First-principles data

Task: estimate the EAM (force field) result for trigonal Co3Cu4Pt (P3m1) (ε_biax = +1.6% in the (0001) plane).
Answer: volume 12.0 Å³ per atom

Q: What does r²SCAN give for rhombohedral MgTiO3 (R3m)?
A: The average electron effective mass is 0.47 mₑ.

Task: estimate the revPBE result for tetragonal ordered Ga0.5Al0.5P (P-4m2) (ε_biax = -1% in the (001) plane).
Answer: average electron effective mass 0.48 mₑ

Task: estimate the GGA-PBE result for tetragonal TiO2 (P42/nmc) (remark: doubtful).
Answer: hole effective mass (harmonic mean over directions) 1.248 mₑ
Measurements on TiO2 (anatase, I41/amd) find a hole mass of 0.8 m_e.

Task: estimate the GGA-PBEsol result for trigonal Mg3P2 (P-3m1).
Answer: average electron effective mass 0.33 mₑ

Task: estimate the PBE+D3(BJ) result for tetragonal Cs2NaAuCl6 (I4/mmm) (ε_biax = +2.4% in the (110) plane).
Answer: theoretical direct band gap 0.986 eV

Task: estimate the GGA-PBEsol result for monoclinic ordered Si0.5Sn0.5 (Cm) (ε_biax = -2% in the (100) plane).
Answer: lattice constant a 14.19 angstrom, lattice parameter b 4.131 angstrom, c-axis length 7.192 angstrom, mass per unit volume 4.691 g/cc, average nearest-neighbor distance ⟨d_NN⟩ 2.460 angstrom and shortest center-to-vertex distance in the Si coordination polyhedron 2.354 angstrom

Q: What does PET-OMAD-S (machine-learned potential) give for SrAuBi (P63/mmc)?
A: The volume is 28.9 Å³ per atom.
When it is measured, the volume is 28.80 Å³/atom (diffraction).

Task: estimate the r2SCAN+rVV10 result for rhombohedral SrAl2B2O7 (R32).
Answer: volume 13.9 Å³ per atom
As measured, it has a volume of 13.84 Å³/atom (diffraction).

Task: estimate the PW91 result for hydrophilite (CaCl2).
Answer: ΔH_f -2.61 eV per atom
Experimentally, it has a formation enthalpy of -795.4 kJ/mol (298 K).

Task: estimate the HSE06 result for CuAu-I ordered In0.5Ga0.5As (+3% strain along the [110] axis, no transverse cell relaxation) (remark: doubtful: the step to a band edge, which was taken from another method's bands, may not hold here).
Answer: theoretical band gap 0.00 eV
In experiments on unstrained In0.5Ga0.5As (alloy, F-43m), the band gap is 0.75 eV.

Q: What does r2SCAN+rVV10 give for hexagonal CuC6 (P6/mmm)?
A: The DOS within ~0.2 eV of E_F is 0.225 states/eV per atom.

Task: estimate the LDA result for orthorhombic SnO (Pmn21) (ε_biax = -1% in the (010) plane).
Answer: lowest optical phonon frequency at Γ (imaginary shown as negative) 99.17 cm⁻¹

Q: What does GGA-PBE give for orthorhombic MnFePtNi (Pmmm)?
A: The net spin moment is 1.78 Bohr magnetons per atom.

Q: What does MACE-MPA-0 (machine-learned potential) give for Al2PAs (P3m1)?
A: The volume is 22.1 Å³ per atom.

Q: What does rev-vdW-DF2 give for trigonal BaBrI (P3m1)?
A: The G_Hill is 5.07 GPa, the E_VRH is 13.34 GPa, the C11 is 28.19 GPa, the C12 is 10.32 GPa and the C13 is 9.27 GPa.